Within PBE0, B1 manganese monoxide (r2SCAN+U relaxed structure) is found to have a calculated min. direct gap of 4.30 eV.
Within DFT (LDA), CsCl-type ruthenium aluminide is found to have a C33 of 359 GPa, a C44 of 139 GPa and a C66 of 139 GPa.
argutite (germanium oxide) was studied in RPBE, where its E_form equals -1.38 eV per atom. In the lab, it shows a formation enthalpy of -580.1 kJ/mol (298.15 K).
NaCl-type cesium hydride was studied in r2SCAN+D4, where its E_form equals -0.32 eV per atom. Experimentally, it has a formation enthalpy of -49.9 kJ/mol (NaCl type, 298 K).
half-Heusler titanium nickel tin was studied in rVV10, where its shear modulus of a randomly oriented polycrystal equals 65.3 GPa, its isotropic modulus of elasticity E equals 167 GPa, its effective isotropic Poisson ratio equals 0.275, its C11 equals 213 GPa, its C12 equals 78.2 GPa and its C13 equals 78.2 GPa. When TiNiSn (F-43m) is measured, the shear modulus is 67.5 GPa (half-Heusler, isotropic polycrystal, printed as c44, RUS), the Young's modulus is 171.6 GPa (half-Heusler, polycrystal, hot-pressed, RUS) and the Poisson's ratio is 0.271 (half-Heusler, polycrystal, hot-pressed).
Within r2SCAN0, pyrite-type osmium disulfide in #205 (at the r2SCAN geometry) is found to have a calculated min. direct gap of 1.91 eV.
o-terbium manganite was studied in HSE06+D3, where its highest zone-center phonon frequency with LO-TO splitting equals 751 1/cm.
rock-salt rubidium fluoride in #225 was studied in r2SCAN+rVV10, where its TO phonon frequency at Γ equals 168 1/cm. Experimentally, it has a zone-centre TO phonon of 154 cm⁻¹ (table mostly at 300 K).
lithium selenogallate in #33 (at the r2SCAN geometry) was studied in DD-RSH-CAM with spin-orbit coupling, where its calculated min. direct gap equals 3.82 eV. Measurements on LiGaSe2 (Pna21) find a band gap of 3.34 eV (single crystal, 298 K).
Within revPBE, orthorhombic diarsenic pentoxide is found to have a calculated min. direct gap of 1.34 eV.
Within DFT-PBEsol, sodium trititanate in #11 is found to have a highest zone-center phonon frequency with LO-TO splitting of 935 1/cm.
calcite-type magnesium carbonate was studied in revPBE+D3, where its bulk modulus equals 103 GPa. When MgCO3 (R-3c) is measured, the bulk modulus is 114 GPa (Voigt-Reuss-Hill average of ultrasonic constants).